{"compound": "FeNi4In5", "space_group": "P4/mmm, tetragonal", "method": "MACE-MPA-0 (machine-learned potential)", "compression modulus [GPa]": 110}
{"compound": "Co3CuAl4", "space_group": "P4/mmm, tetragonal", "method": "MACE-MPA-0 (machine-learned potential)", "compression modulus [GPa]": 172}
{"compound": "Hf2ZrSnS8", "space_group": "P1, triclinic", "method": "rev-vdW-DF2", "atomic volume [A^3/atom]": 22.5}
{"compound": "Hf4IrZn3", "space_group": "Pmmm, orthorhombic", "method": "DFT-r2SCAN", "average DOS within approximately ±0.2 eV of the Fermi level [states/eV per atom]": 0.472, "Hill-averaged shear modulus G_H [GPa]": 47.93, "VRH-averaged elastic modulus E [GPa]": 129.2, "Poisson's ratio (Voigt–Reuss–Hill average)": 0.348, "polycrystalline longitudinal elastic wave velocity v_l [km s⁻¹]": 3.977, "transverse wave speed c_T in a polycrystalline solid [km s⁻¹]": 1.919}
{"compound": "MgLaNO", "space_group": "Pca21", "method": "DFT-PBEsol", "remark": "without LO-TO splitting", "highest-frequency Γ mode without LO–TO splitting [cm^-1]": 575}
{"compound": "La3CdO4", "space_group": "Pm-3m, cubic", "method": "DFT-r2SCAN", "atomic volume [A^3/atom]": 16.8}
{"compound": "IrSn", "space_group": "Pm-3m, cubic", "method": "DFT-r2SCAN", "crystal density [g/cm³]": 14.84, "mean NN distance [Å]": 2.827, "length of lattice vector a [Å]": 3.264, "d_min(Ir–any atom) [Å]": 2.827}
{"compound": "LaFeCuAl5", "space_group": "Imm2", "system": "+4.5% shear strain between [001] and [010]", "method": "DFT-PBEsol", "average DOS within approximately ±0.2 eV of the Fermi level [states/eV per atom]": 0.504, "strain energy [meV atom⁻¹]": 5.538, "shear stress τ [GPa]": 2.308}
{"compound": "Pb2LaNbO6", "space_group": "C2/m, monoclinic", "method": "DFT-PBEsol", "absorption edge at α = 10 μm⁻¹ [eV]": 3.102, "reflectivity R(λ = 589 nm) [%]": 23.48, "n(589 nm)": 2.880, "extinction coefficient k at 589 nm": 0.029, "n(193 nm)": 1.872, "extinction coefficient k at 193 nm": 1.656}
{"compound": "TaWGe2Si2", "space_group": "C2/m, monoclinic", "system": "at 2.5 gigapascals", "method": "SevenNet-0 (machine-learned potential)", "atomic volume [A^3/atom]": 15.0}
{"compound": "Fe3CoN4", "space_group": "P-43m", "method": "DFT-HSE06", "calculated bandgap energy [eV]": 0.00}
{"compound": "Hf5RhRu4", "space_group": "P4/mmm", "system": "+2% biaxial strain in the (001) plane, other dimensions held", "method": "DFT-PBEsol", "strain energy [meV atom⁻¹]": 19.39, "mean in-plane stress (negative in compression) [GPa]": 9.257}
{"compound": "Y2FeC", "space_group": "Immm", "system": "spins ferromagnetic", "method": "AM05", "average DOS within approximately ±0.4 eV of the Fermi level [states/eV per atom]": 0.861, "spin polarisation near the Fermi level [%]": -3.03, "highest spin moment of any atom [μ_B]": 0.730}
{"compound": "Fe7Ni", "space_group": "Cmmm, orthorhombic", "method": "vdW-DF-C09", "magnetization M [μB/atom]": 1.98}
{"compound": "FePdSe4", "space_group": "P21/c, monoclinic", "method": "DFT-PBEsol", "mean distance d_avg of the 6 nearest atoms from the Pd site [Å]": 2.549}
{"compound": "La2AgAuGa4", "space_group": "Amm2, orthorhombic", "method": "DFT-HSE06", "calculated bandgap energy [eV]": 0.00}
{"compound": "ZnMnGe", "space_group": "P4/nmm, tetragonal", "system": "constrained to the MgMnGe lattice", "method": "DFT-r2SCAN", "remark": "doubtful; without LO-TO splitting", "highest-frequency Γ mode without LO–TO splitting [cm^-1]": 208}
{"compound": "NaCuIn2Se4", "space_group": "I-42m, tetragonal", "method": "MACE-MPA-0 (machine-learned potential)", "elastic modulus C44 [GPa]": 16.62, "Poisson's ratio (Voigt–Reuss–Hill average)": 0.362, "polycrystalline longitudinal elastic wave velocity v_l [km s⁻¹]": 3.433, "transverse wave speed c_T in a polycrystalline solid [km s⁻¹]": 1.597, "Debye temperature from elastic constants [K]": 175.9}
{"compound": "C10H6Se2", "space_group": "P-1, triclinic", "system": "(001) plane strained biaxially by -1%", "method": "HSE06+D3", "calculated smallest valence-to-conduction band gap at the same k-point [eV]": 3.188}
{"compound": "W3S2Se2Te2", "space_group": "P3m1, trigonal", "system": "(0001) plane strained biaxially by -1%", "method": "r2SCAN+D3(BJ)", "strain energy [meV atom⁻¹]": 3.285, "mean in-plane stress (negative in compression) [GPa]": -2.395}
{"compound": "Sn2Cd6Se6TeS", "space_group": "Imm2, orthorhombic", "method": "DFT-HSE06", "calculated bandgap energy [eV]": 0.00}
{"compound": "TiMo3Si2C6", "space_group": "P3m1, trigonal", "method": "BEEF-vdW", "calculated bandgap energy [eV]": 0.00}
{"compound": "ZrS", "space_group": "P4/nmm", "system": "-1.5% biaxial strain in the (110) plane", "method": "DFT-PBEsol", "atomic volume [A^3/atom]": 16.9, "experiment": "unstrained ZrS (P4/nmm): volume 19.88 Å³/atom (diffraction)"}
{"compound": "Au2CuIn4", "space_group": "R-3m, rhombohedral", "method": "PET-OMat-S (machine-learned potential)", "lowest zone-centre optic mode frequency (negative when imaginary) [cm^-1]": 43.65}
{"compound": "Lu4CGa2", "space_group": "I4/mmm, tetragonal", "method": "SevenNet-0 (machine-learned potential)", "formation energy [eV atom⁻¹]": -0.49}
{"compound": "C6H4BBrO2", "space_group": "C2/c, monoclinic", "system": "(001) biaxial strain, ε_∥ = -2.25%, ε_⊥ = 0", "method": "TASK", "calculated smallest valence-to-conduction band gap at the same k-point [eV]": 4.612}
{"compound": "84R-SiC", "space_group": "R3m, rhombohedral", "method": "DFT-r2SCAN", "calculated smallest valence-to-conduction band gap at the same k-point [eV]": 3.498, "experiment": "SiC (cubic, F-43m): smallest direct gap 6.0 eV (300 K)"}
{"compound": "Sr4ZnCdSn4O2S12", "space_group": "P-4, tetragonal", "method": "DFT-PBEsol", "compression modulus [GPa]": 43}
{"compound": "Ni8AuPdSn2", "space_group": "P3m1, trigonal", "method": "DFT-HSE06", "calculated bandgap energy [eV]": 0.00}
{"compound": "ZrCr2MnO8", "space_group": "Cm, monoclinic", "method": "DFT-PBEsol", "magnetization M [μB/atom]": 0.58}
{"compound": "3R-GaSe", "system": "uniaxial strain ε = +1.6% along [1-100]", "method": "rev-vdW-DF2", "atomic volume [A^3/atom]": 25.1, "experiment": "unstrained GaSe (P63/mmc): volume 24.13 Å³/atom (diffraction)"}
{"compound": "VP2S6", "space_group": "R3", "method": "PBEsol+SOC", "magnetization M [μB/atom]": 0.11}